scheelite calcium tungstate by an estimate of Ce³⁺'s light (r2SCAN+U ΔSCF and a learned potential's force constants, scaled to measurement) -> estimated E_em (Ce³⁺, 5d→4f) 3.03 eV
cubic YSGG [Ia-3d] by an estimate of Ce³⁺'s light (r2SCAN+U ΔSCF and a learned potential's force constants, scaled to measurement) -> estimated E_em (Ce³⁺, 5d→4f) 2.67 eV
scheelite-type barium tungstate [I41/a] by an estimate of Ce³⁺'s light (r2SCAN+U ΔSCF and a learned potential's force constants, scaled to measurement) -> estimated E_em (Ce³⁺, 5d→4f) 3.68 eV
hexagonal CaLa4Si3O13 [P63] by an estimate of Ce³⁺'s light (r2SCAN+U ΔSCF and a learned potential's force constants, scaled to measurement) -> estimated E_em (Ce³⁺, 5d→4f) 3.50 eV
orthorhombic barium metasilicate by an estimate of Ce³⁺'s light (PBEsol ΔSCF and a learned potential's force constants, scaled to measurement) -> estimated E_em (Ce³⁺, 5d→4f) 3.39 eV
clinobarylite (BaBe2Si2O7) by an estimate of Ce³⁺'s light (r2SCAN+U ΔSCF and a learned potential's force constants, scaled to measurement) -> estimated E_em (Ce³⁺, 5d→4f) 4.26 eV
monoclinic GdScGe2O7 [C2] by an estimate of Ce³⁺'s light (r2SCAN+U ΔSCF and a learned potential's force constants, scaled to measurement) -> estimated E_em (Ce³⁺, 5d→4f) 3.33 eV
BaCdCl4 [I41/a] by an estimate of Ce³⁺'s light (r2SCAN+U ΔSCF and a learned potential's force constants, scaled to measurement) -> estimated E_em (Ce³⁺, 5d→4f) 3.68 eV
trigonal Ca3Al3SbSi2O14 [P321] by an estimate of Ce³⁺'s light (r2SCAN+U ΔSCF and a learned potential's force constants, scaled to measurement) -> estimated E_em (Ce³⁺, 5d→4f) 3.22 eV
monoclinic Lu6Ge4O17 [P2/c] by an estimate of Ce³⁺'s light (r2SCAN+U ΔSCF and a learned potential's force constants, scaled to measurement) -> estimated E_em (Ce³⁺, 5d→4f) 2.63 eV
Li2SrSnS4 [I-42m] by an estimate of Ce³⁺'s light (r2SCAN+U ΔSCF and a learned potential's force constants, scaled to measurement) -> estimated E_em (Ce³⁺, 5d→4f) 3.21 eV
orthorhombic calcium chloride [Pnnm] by an estimate of Ce³⁺'s light (r2SCAN+U ΔSCF and a learned potential's force constants, scaled to measurement) -> estimated E_em (Ce³⁺, 5d→4f) 3.50 eV
SrAs2O6 [P-31m] by an estimate of Ce³⁺'s light (r2SCAN+U ΔSCF and a learned potential's force constants, scaled to measurement) -> estimated E_em (Ce³⁺, 5d→4f) 3.54 eV
tetragonal BaLa2ZnO5 [I4/mcm] by an estimate of Ce³⁺'s light (r2SCAN+U ΔSCF and a learned potential's force constants, scaled to measurement) -> estimated E_em (Ce³⁺, 5d→4f) 2.37 eV
trigonal Sr4Ta2O9 [P-3c1] by an estimate of Ce³⁺'s light (PBEsol ΔSCF and a learned potential's force constants, scaled to measurement) -> estimated E_em (Ce³⁺, 5d→4f) 2.55 eV
stillwellite-type barium borophosphate by an estimate of Ce³⁺'s light (r2SCAN+U ΔSCF and a learned potential's force constants, scaled to measurement) -> estimated E_em (Ce³⁺, 5d→4f) 4.03 eV